Calculated properties

Formula & Symmetry & Case & Theory & Remark & Result & experiment \\
\hline
ZrCd3 & Pm-3m, No. 221 & - & GGA-PBEsol & - & elastic stiffness coefficient c44 58.82 GPa; ν_H 0.324; polycrystalline longitudinal elastic wave velocity v_l 4.013 km/s; transverse sound velocity v_t of the polycrystalline aggregate 2.050 km/s; elastic-constant Debye temperature T_D 249.9 K & - \\
BAlSb2 & P-4m2 & +2.4% uniaxial strain along [110] & GGA-PBEsol & - & lowest ω_opt(Γ) (< 0 if imaginary) 69.49 cm^-1 & - \\
Rb5PH2 & P4/mmm, No. 123 & - & PBEsol+D3(BJ) & doubtful: it includes the strain energy of another functional's geometry & ΔH_f -0.15 eV/atom & - \\
Sr2HfTiO6 & Fm-3m, No. 225 & -1.2% strain applied along the [001] axis & SevenNet-0+D3(BJ) (machine-learned potential) & - & strain energy per atom 1.711 meV per atom; applied uniaxial stress (σ > 0 for tension) -3.604 GPa & - \\
Li4AgInSn2 & R-3m, No. 166 & -0.75% strain applied along the [11-20] axis & GGA-PBE & - & unit cell dimension a 4.731 Å; lattice constant c 23.17 Å; D_calc 5.447 g/cm3; mean NN distance 2.831 Å; min. Ag–1NN distance 2.835 Å; maximum first-shell bond length around silver 2.879 Å & - \\
YIn3N4 & C2/m, No. 12 & - & GGA-PBE & - & computed lowest direct bandgap 0.634 eV & - \\
YInB2N4 & Cm & at 10 GPa & GGA-PBE & - & computed lowest direct bandgap 0.819 eV & - \\
AgAl5S8 & F-43m, No. 216 & - & PBE0 & - & computed band-gap energy 3.02 eV & - \\
CoPtAl2 & P4/mmm, No. 123 & - & r²SCAN & - & DOS within ~0.2 eV of E_F 0.257 states/eV per atom; average Fermi velocity 7.702 10⁵ m/s; spin polarization near the Fermi level 24.24 %; largest atomic spin magnetic moment 0.990 μB & - \\
Na5LiS6 & Amm2 & - & GGA-PBE & - & electron effective mass 0.38 m₀ & - \\
Al3P2As & P3m1, No. 156 & +0.75% strain applied along the [0001] axis & MS2 & - & strain energy per atom 0.591 meV per atom; applied uniaxial stress (σ > 0 for tension) 1.161 GPa & - \\
HfZrS4 & P-3m1, No. 164 & +4.5% (0001) biaxial strain & HSE06 & - & computed band-gap energy 1.71 eV & - \\
MgZr2O5 & Cmcm & -0.75% biaxial strain in the (001) plane & GGA-PBEsol & - & electron effective mass 1.38 m₀ & - \\
In2GaSbAs2 & P3m1 & +0.8% uniaxial strain along [0001] & SevenNet-0 (machine-learned potential) & - & volume per atom 29.9 Å³/atom & - \\
SnCrMnO4 & P212121 & - & PBE+U & - & ΔH_f -1.88 eV/atom & - \\
Fe3PtNi4 & R-3m, No. 166 & +1.5% (0001) biaxial strain & GGA-PBEsol & - & out-of-plane strain ε_⊥ for the (0001) orientation -0.836 % & - \\
Mg2AsCl & R3m, No. 160 & pressurized to 2 GPa & GGA-PBE & doubtful: the gap is so narrow that the bands may be crossed or inverted & computed lowest direct bandgap 0.074 eV & - \\
AsTaO4 & Cmcm, No. 63 & - & WC & - & computed lowest direct bandgap 1.780 eV & - \\
TaNb3P4 & C2, No. 5 & -1.5% strain applied along the [100] axis & r2SCAN+rVV10 & - & strain energy per atom 4.550 meV per atom; applied uniaxial stress (σ > 0 for tension) -6.181 GPa & - \\
Pb3Zr2O7 & I4/mmm, No. 139 & - & GGA-PBEsol & - & ΔH_f -2.22 eV/atom & - \\
Sn7Si9 & R3m, No. 160 & -4.5% (0001) biaxial strain, out-of-plane dimension fixed & GGA-PBEsol & - & mean NN distance 2.424 Å; min. Sn–1NN distance 2.491 Å; maximum first-shell bond length around tin 2.748 Å & - \\
Cd5S2Se2Te & I-4m2, No. 119 & +0.75% (100) biaxial strain & LDA & - & strain energy per atom 0.826 meV per atom; half-trace of the in-plane stress tensor (compression negative) 0.646 GPa & - \\
TiNb2N3 & Immm & - & MACE-MPA-0 (machine-learned potential) & - & lowest ω_opt(Γ) (< 0 if imaginary) 39.72 cm^-1 & - \\
BN & P-6m2, No. 187 & - & GW (G₀W₀@PBE) & - & computed band-gap energy 5.95 eV & optical gap 6.04 eV (deep-UV cryogenic micro-photoluminescence of the exciton) \\
IrAgO3 & Fd-3m, No. 227 & - & GGA-PBE & doubtful: it includes the strain energy of another functional's geometry & ΔH_f -0.47 eV/atom & - \\
fcc Ni & - & - & GGA-PBE & - & DOS within ~0.2 eV of E_F 1.583 states/eV per atom; average Fermi velocity 2.951 10⁵ m/s; spin polarization near the Fermi level -78.46 %; largest atomic spin magnetic moment 0.675 μB; arithmetic mean of the Voigt and Reuss shear moduli 94.85 GPa; Young's modulus (Voigt–Reuss–Hill average) 244.8 GPa & ordered moment 0.62 μB (for Ni, neutron scattering), shear modulus 79.3 GPa (polycrystal), Young's modulus 200 GPa (fcc) \\
HfZrO4 & I4_1/a, No. 88 & - & optB88-vdW & - & electron effective mass 0.85 m₀ & - \\
Ga2Al2PSb3 & P-4m2, No. 115 & lattice fixed to that of Ga2Al2AsSb3 & GGA-PBEsol & - & mean NN distance 2.592 Å; ⟨d_NN⟩ (P site, 4-fold coordination) 2.481 Å & - \\
zincblende MgTe & - & - & GGA-PBEsol & doubtful & volume per atom 33.3 Å³/atom & MgTe (P63mc): volume 33.00 Å³/atom (diffraction) \\
rock-salt NbC & Fm-3m & +2.4% biaxial strain in the (001) plane, other dimensions held & PET-MAD-S 1.6 (machine-learned potential) & - & strain energy per atom 23.50 meV per atom; half-trace of the in-plane stress tensor (compression negative) 14.34 GPa & - \\
CdZnSSe & P3m1, No. 156 & - & PET-OMAD-S (machine-learned potential) & - & lowest ω_opt(Γ) (< 0 if imaginary) 28.57 cm^-1 & - \\
rock-salt PbSe & Fm-3m & +1% biaxial strain in the (001) plane & PBE+rVV10L & without LO-TO splitting & highest-frequency Γ mode without LO–TO splitting 50 cm^-1 & unstrained PbSe (Fm-3m): zone-centre TO phonon 44 cm⁻¹ (300 K) \\